Computed values

Q: What does HSE06 give for monoclinic Co3NiAl2 [#8] (ε_biax = +0.8% in the (100) plane)?
A: The theoretical band gap is 0.0 eV.

Q: What does r2SCAN+D3(BJ) give for rhombohedral InBi2Te4 [#166] (R-3m ordering, 20% unlike pairs)?
A: The cell volume per atom is 33 Å³/atom.

Q: What does GW (G0W0 from r2SCAN) give for tetragonal tungsten bronze K2LaNb5O15 [#127] (ε_biax = -3.6% in the (001) plane)?
A: The theoretical minimum direct band gap is 3.490 eV.

Q: What does HSE06 give for rhombohedral Pb4HgSe5 [#166]?
A: The cell volume per atom is 28 Å³/atom.

Q: What does rev-vdW-DF2 give for GeBiSbSe4 [Pm] (Pm order with 56% unlike pairs)?
A: The ΔE relative to the Pm ordered structure (67% unlike pairs) is -1.049 meV atom⁻¹.

Q: What does r2SCAN give for trigonal Sr3HfMn2O9 [#164]?
A: The magnetic moment is 0.0 μ_B/atom.

Task: estimate the PET-OMat-S (machine-learned potential) result for tetragonal Cs2PbHgCl6 [#123] (P4/mmm ordering, 67% unlike pairs).
Answer: cell volume per atom 34 Å³/atom

Q: What does rev-vdW-DF2 give for monoclinic Sc2AlInS6 [#8]?
A: The directional harmonic mean hole mass ⟨1/m_h*⟩⁻¹ is 0.707 m_e.

Task: estimate the HSE06 result for tetragonal CaCoPdGe2 [#119].
Answer: theoretical band gap 0.0 eV

Q: What does r2SCAN+D3(BJ)+SOC give for hexagonal ScI3 [#176] (P63/m starting geometry)?
A: The theoretical band gap is 1.8 eV.

Task: estimate the rVV10 result for monoclinic Ta2O5 [#12] (remark: doubtful).
Answer: directional harmonic mean hole mass ⟨1/m_h*⟩⁻¹ 2.157 m_e

Task: estimate the HSE06 result for CuAgS3 [C2].
Answer: theoretical band gap 0.0 eV

Q: What does EAM (force field) give for tetragonal Ti4CoCu [#123] (ε_biax = -1% in the (110) plane) (remark: doubtful: it relaxed to a cell whose proportions differ from the given one's by over 8%)?
A: The strain energy per atom is 2.146 meV atom⁻¹ and the mean biaxial stress (tension positive) is -2.257 GPa.

Task: estimate the HSE12s result for CaAg6Ge2 [P4/mmm] (+2% biaxial strain in the (001) plane).
Answer: electronic density of states near the Fermi level (within about 0.2 eV) 0.240 states/eV per atom, strain energy per atom 3.964 meV atom⁻¹ and mean biaxial stress (tension positive) 1.383 GPa

Task: estimate the PBEsol result for trigonal KLiMnCl6 [#149].
Answer: lowest optical phonon frequency at Γ (imaginary shown as negative) 42.91 cm⁻¹

Task: estimate the r2SCAN result for cubic KYbBr3 [#221] (remark: 4f levels left out).
Answer: Hill-averaged shear modulus G_H 13.05 GPa, aggregate Young's modulus Y (VRH) 33.43 GPa, elastic stiffness c11 59.58 GPa, elastic stiffness c12 8.45 GPa and elastic stiffness c44 8.02 GPa

Task: estimate the HSE06 result for tetragonal NiPdAuZn3 [#139] (ε_biax = -0.75% in the (110) plane).
Answer: theoretical band gap 0.0 eV

Task: estimate the r2SCAN+D3(BJ) result for CH7P7O4 [Pc] (remark: doubtful).
Answer: directional harmonic mean hole mass ⟨1/m_h*⟩⁻¹ 1.481 m_e

Task: estimate the HSE06+D3 result for monoclinic I2Br [#5] (remark: doubtful: it relaxed to a cell whose proportions differ from the given one's by over 8%).
Answer: theoretical band gap 2.3 eV

Task: estimate the r2SCAN+SOC result for ScAuAl [P-62m] (on the lattice of ScAuIn).
Answer: electronic density of states near the Fermi level (within about 0.2 eV) 0.292 states/eV per atom

Q: What does HSE06 give for hexagonal TaRuGe [#187]?
A: The elastic stiffness c13 is 103.0 GPa, the elastic stiffness c33 is 449.3 GPa, the elastic stiffness c44 is 71.60 GPa, the Poisson's ratio from the Hill-averaged bulk and shear moduli is 0.322, the longitudinal acoustic velocity (polycrystalline average) is 5.402 km s⁻¹ and the transverse wave speed c_T in a polycrystalline solid is 2.767 km s⁻¹.

Q: What does r2SCAN+rVV10+SOC give for C14H8Se2 [P21/c] (at 1.5 GPa)?
A: The theoretical band gap is 2.5 eV.

Task: estimate the PBEsol result for orthorhombic CsKNb2O6 [#38].
Answer: ΔE_f -2.5 eV atom⁻¹

Task: estimate the rev-vdW-DF2 result for monoclinic VTiSe3Te [#8].
Answer: magnetic moment 0.2 μ_B/atom

Task: estimate the PBEsol result for tetragonal Ba3CaTi4O10 [#139] (fixed Ba3EuTi4O10 cell).
Answer: compression modulus 132 GPa

Q: What does MACE-MPA-0 (machine-learned potential) give for triclinic BaAu2SiS3Se [#1]?
A: The Hill-averaged shear modulus G_H is 6.28 GPa, the aggregate Young's modulus Y (VRH) is 17.00 GPa, the Poisson's ratio from the Hill-averaged bulk and shear moduli is 0.352, the longitudinal acoustic velocity (polycrystalline average) is 2.212 km s⁻¹, the transverse wave speed c_T in a polycrystalline solid is 1.057 km s⁻¹ and the Debye temperature (elastic) is 117.8 K.

Task: estimate the PET-OMat-S (machine-learned potential) result for tetragonal CoPt3 [#123].
Answer: Hill-averaged shear modulus G_H 79.13 GPa, aggregate Young's modulus Y (VRH) 210.1 GPa, elastic stiffness c11 374.5 GPa, elastic stiffness c12 102.1 GPa, elastic stiffness c13 153.8 GPa and elastic stiffness c33 263.9 GPa

Q: What does r2SCAN+D4 give for monoclinic C6H9InF3NO [#14]?
A: The theoretical minimum direct band gap is 4.102 eV.

Q: What does PBEsol+DMFT give for 3R-NbS2 (under 4 GPa pressure)?
A: The long-time d-shell moment in the paramagnet (maximum over sites) is 0.231 μB, the max. d-shell μ_inst is 1.689 μB and the effective mass enhancement is 1.156.

Q: What does M06-HF give for orthorhombic Bi2Se3?
A: The theoretical band gap is 6.0 eV.
As measured, Bi2Se3 (R-3m) has an optical gap of 0.3 eV (infrared transmission and reflection on cleaved flakes).

Q: What does HSE06 give for orthorhombic B4PNSb2 [#25] (remark: doubtful: it includes the strain energy of another functional's geometry)?
A: The ΔE_f is 0.4 eV atom⁻¹.

Q: What does LDA give for trigonal TiMnTe4 [#164]?
A: The ΔE_f is -0.4 eV atom⁻¹.